Simulation summary

compound; space group; system; functional; remark; result; expt.
Mo2P3As(010) surface; No. 8; 6.3 Å thin film; DFT (LDA); doubtful: it includes the strain energy of another functional's geometry; surface energy 2.56 J/m²; -
Ru2SrBaO6; No. 44; -; DFT-PBEsol; doubtful: two programs disagree under PBEsol; "reflectance at 589 nm 14.18 %; extinction coefficient at 589 nm 0.636; extinction coefficient at 193 nm 1.125"; -
TaYO4; No. 31; -; SevenNet-l3i5 (machine-learned potential); -; volume 13.3 Å³ per atom; TaYO4 (P2/c): volume 12.22 Å³/atom (diffraction)
PtRh2Y; No. 12; Al_Pt defect (site 1 of 2), 1 in every 9 substituted; DFT-PBEsol; -; density of states within about 0.4 eV of the Fermi level 0.700 states/eV per atom; -
tetragonal perovskite NbKO3; -; Co_Nb defect, 16.7% Co-doped; DFT-HSE06; doubtful; "calculated widest gap near the Fermi level 1.248 eV; calculated gap between filled and empty levels 1.248 eV"; -
Cu2CaO3; No. 59; F_O defect (4-fold site), 1 in every 24 substituted; r2SCAN+D3(BJ); -; density of states within about 0.4 eV of the Fermi level 0.296 states/eV per atom; -
hcp Fe; No. 194; Zn_Fe defect, 1 in every 36 substituted; DFT-PBEsol; doubtful; density of states within about 0.4 eV of the Fermi level 1.200 states/eV per atom; -
NiCo2Ti2Si4(11-20) surface; No. 164; 5.7 Å thin film; DFT-PBEsol; -; density of states within about 0.2 eV of the Fermi level 0.626 states/eV per atom; -
CoFeLa2Ge4; No. 6; -; DFT-PBEsol; -; volume 18.9 Å³ per atom; -
Sc2AgGa; P4/mmm; Sn substituting for Ga, 1 in 8; DFT-HSE06; -; density of states within about 0.4 eV of the Fermi level 0.484 states/eV per atom; -
ScLu3O6; No. 148; La_Sc defect (site 1 of 2), 1 in every 4 substituted; DFT-PBEsol; doubtful: two programs disagree under PBEsol; substitution energy 2.26 eV; -
RuNb2Te4(110) surface; No. 12; 7.1 Å thin film; DFT-PBEsol; -; work function 4.75 eV; -
ZnCrTi2; No. 123; Ta_Ti defect, 1 in every 16 substituted; r2SCAN+SOC; -; substitution energy 0.14 eV; -
CaCu2Zn2; I4/mmm; (100) surface, 4.1 Å film; DFT-HSE06; -; work function 3.48 eV; -
USbSe(100) surface; No. 129; 8.2 Å thin film; DFT-PBEsol; -; "mean distance to the nearest neighbour 2.863 Å; distance between the film's outermost nuclei 6.603 Å; shortest distance between two atoms 2.759 Å"; -
Co2FeHf3; No. 164; Hf_Co[0] defect (site 2 of 3), periodic cell with 36 atoms; DFT-PBEsol; -; "density of states within about 0.4 eV of the Fermi level 0.838 states/eV per atom; spin polarisation near the Fermi level 6.03 %; net spin moment of the cell 7.268 μB; largest spin moment on one atom 0.735 μB"; -
NiAu5; -; (100) film, about 13 Å thick ({100} on the underlying tetragonal axes), with Zn for the outermost Au; DFT-PBEsol; -; calculated band gap 0.00 eV; -
NiCo3O8; No. 166; V_O[0] defect (next to 2 Co and 1 Ni), vs. pure elements, 24 atoms/cell; DFT-HSE06; doubtful: it includes the strain energy of another functional's geometry; formation energy 1.50 eV; -
pyrite-type PdS2; Pa-3; -; DFT-PBEsol; -; calculated band gap 0.00 eV; PdS2 (Pbca): band gap 0.7 eV
Zn2ZrHf5O2; No. 38; -; DFT-r2SCAN; -; formation energy -1.25 eV per atom; -
AlCu2CaS4; No. 121; -; DFT-r2SCAN; -; "lattice constant a 6.311 Å; lattice constant c 7.549 Å"; -
Sn3AuSb2; No. 139; In_Sn defect (next to 4 Au and 2 Sb), 1 in every 15 substituted; rev-vdW-DF2; doubtful: it includes the strain energy of another functional's geometry; substitution energy -0.06 eV; -
GaNb6Ti; No. 38; Ta_Ti defect, 1 in every 4 substituted; r2SCAN+SOC; doubtful: it includes the strain energy of another functional's geometry; substitution energy 0.16 eV; -
Te2As2S; No. 166; freestanding sheet, 3-layer slab; MS-PBEl; -; ionization energy 4.73 eV; -
VIr5; Cmmm; (010) surface, 11.4 Å film; DFT-r2SCAN; -; density of states within about 0.2 eV of the Fermi level 0.851 states/eV per atom; -
cubic Laves phase Fe2Yb; -; Zn_Fe defect, 1 in every 16 substituted; MGGAC; 4f moments left out; "density of states within about 0.4 eV of the Fermi level 0.912 states/eV per atom; spin polarisation near the Fermi level -66.56 %; net spin moment of the cell 33.4 μB; largest spin moment on one atom 2.501 μB"; -
Co2ZnSi; P4/mmm; (110) surface, 7.6 Å film; DFT-HSE06; doubtful: it includes the strain energy of another functional's geometry; surface energy 2.02 J/m²; -
Al3Pt2; No. 164; Co_Al defect (6-fold site), 1 in every 18 substituted; PET-OMat-S (machine-learned potential); -; substitution energy 2.20 eV; -
FeSr4SbO8; No. 65; V_O[0] defect (next to 1 Fe), periodic cell with 28 atoms; DFT-HSE06; "not the ground state; doubtful"; calculated widest gap near the Fermi level 0.886 eV; -
Pt5Ru(110) surface; No. 123; 5.8 Å thin film; HSEsol; doubtful: it includes the strain energy of another functional's geometry; surface energy 2.56 J/m²; -
InSbSe; -; Te_Sb defect (site 2 of 2) in a sheet, 1 in every 12 substituted; DFT-r2SCAN; -; "lattice constant a 4.121 Å; lattice constant b 6.904 Å; height between the outermost atoms 4.258 Å; mean distance from the doped site to its 3 nearest neighbours 2.885 Å; change in area per atom 1.235 %"; -
Ga2CuRh4Cr; No. 123; Pb_Ga defect (site 2 of 2), 1 in every 8 substituted; vdW-DF-cx; -; "density of states within about 0.4 eV of the Fermi level 0.642 states/eV per atom; spin polarisation near the Fermi level -2.30 %; net spin moment of the cell 0.490 μB; largest spin moment on one atom 2.549 μB"; -